compound	space group	system	functional	result	experiment
tetragonal Pt8Fe	I4/mmm	-	SOGGA	DOS near EF (about ±0.2 eV) 0.951 states/eV per atom; spin polarization near the Fermi level -3.32 %; maximum local spin moment 3.218 μ_B	-
B2 VRu	Pm-3m	at 16 GPa	DFT-PBEsol	DOS near EF (about ±0.2 eV) 1.463 states/eV per atom; Fermi-surface average of vF 3.382 10⁵ m/s	-
tetragonal AlCuAg2Se4	I-4	-	mTASK	DOS near EF (about ±0.2 eV) 0.757 states/eV per atom	-
cubic Pt3Si	Pm-3m	-	DFT (LDA)	DOS near EF (about ±0.2 eV) 0.369 states/eV per atom; Fermi-surface average of vF 3.255 10⁵ m/s	-
rhombohedral Cd2Pt2Mg3	R-3m	in the unit cell of Mg3Pt2In2	hybrid DFT (HSE06)	DOS near EF (about ±0.2 eV) 0.310 states/eV per atom; shear modulus (VRH average) 19.53 GPa; polycrystalline Young's modulus (Hill) 54.38 GPa; stiffness matrix element C11 136.4 GPa; stiffness matrix element C12 108.4 GPa; stiffness matrix element C13 47.73 GPa	-
tetragonal ZnNaSb	P4/nmm	ε_biax = +1.5% in the (001) plane	rSCAN	DOS near EF (about ±0.2 eV) 0.099 states/eV per atom	-
ZrFe5B2	Immm	-	MS-B86bl	DOS near EF (about ±0.2 eV) 0.480 states/eV per atom; spin polarization near the Fermi level -11.07 %; maximum local spin moment 2.150 μ_B	-
tetragonal PbIrBa	P4/nmm	-	r2SCAN+SOC	DOS near EF (about ±0.2 eV) 0.699 states/eV per atom	-
HfZrCo4	F-43m	-	DFT-PBEsol	DOS near EF (about ±0.2 eV) 1.281 states/eV per atom; shear modulus (VRH average) 103.6 GPa; polycrystalline Young's modulus (Hill) 267.6 GPa; stiffness matrix element C11 326.7 GPa; stiffness matrix element C12 157.2 GPa; stiffness matrix element C44 118.5 GPa	-
monoclinic SbGa3P2As2	Cm	-	r2SCAN+D3(BJ)	DOS near EF (about ±0.2 eV) 0.046 states/eV per atom	-
rhombohedral Ti2MgC	R3m	-	HISS	DOS near EF (about ±0.2 eV) 0.423 states/eV per atom; Fermi-surface average of vF 4.411 10⁵ m/s	-
orthorhombic Ni2W	Cmcm	ε_biax = +2% in the (001) plane	BLYP	DOS near EF (about ±0.2 eV) 0.736 states/eV per atom	-
NiRuCu3	Imm2	+3.38% shear strain between [010] and [100]	DFT-PBEsol	DOS near EF (about ±0.2 eV) 0.922 states/eV per atom; strain-induced change in total energy 5.356 meV atom⁻¹; shearing stress 4.359 GPa	-
trigonal PdCo2Ni	P3m1	-	rMS-RPBEl	DOS near EF (about ±0.2 eV) 0.794 states/eV per atom; Fermi-surface average of vF 3.835 10⁵ m/s; spin polarization near the Fermi level -58.04 %; maximum local spin moment 1.872 μ_B	-
orthorhombic PdCo	Pmma	ε_biax = +3% in the (001) plane	DFT-PBEsol	DOS near EF (about ±0.2 eV) 1.210 states/eV per atom; Fermi-surface average of vF 2.477 10⁵ m/s; spin polarization near the Fermi level -77.17 %; maximum local spin moment 1.935 μ_B; MCA energy (positive for easy-axis anisotropy) 0.020 meV atom⁻¹; MAE per unit volume (positive for easy-axis anisotropy) 0.241 MJ/m³	unstrained PdCo (alloy, Fm-3m): ordered moment 2 μB (for Co, neutron diffuse scattering)
cubic Pd3Hf	Pm-3m	-	LAK	DOS near EF (about ±0.2 eV) 0.185 states/eV per atom; Fermi-surface average of vF 3.735 10⁵ m/s	-
NbZn4	R-3m	on the lattice of NbAu4	DFT-PBEsol	DOS near EF (about ±0.2 eV) 0.595 states/eV per atom	-
monoclinic NiW3Zr2	C2	external pressure of 8 GPa	SCAN+rVV10	DOS near EF (about ±0.2 eV) 0.913 states/eV per atom	-
CS2	P63/mmc	-	rVV10	DOS near EF (about ±0.2 eV) 0.702 states/eV per atom; energy per atom referenced to the Cmce structure 1504 meV atom⁻¹	-
rhombohedral CuPtBa2	R3m	ε_biax = -2.25% in the (0001) plane	MS1	DOS near EF (about ±0.2 eV) 0.915 states/eV per atom; Fermi-surface average of vF 3.063 10⁵ m/s	-
rhombohedral MnAuO2	R-3m	-	PBEsol+SOC	DOS near EF (about ±0.2 eV) 0.460 states/eV per atom; maximum local spin moment 3.719 μ_B; magnitude of the largest atomic orbital magnetic moment 0.003 μ_B	-
rhombohedral WSe2	R-3m	-	r2SCAN+rVV10	DOS near EF (about ±0.2 eV) 0.389 states/eV per atom	-
monoclinic MoNb2TaC4	Cm	-	hybrid DFT (HSE06)	DOS near EF (about ±0.2 eV) 0.192 states/eV per atom	-
tetragonal NiPt4Fe5	P4/mmm	-	DFT (LDA)	DOS near EF (about ±0.2 eV) 0.794 states/eV per atom; spin polarization near the Fermi level -42.13 %; maximum local spin moment 2.773 μ_B	-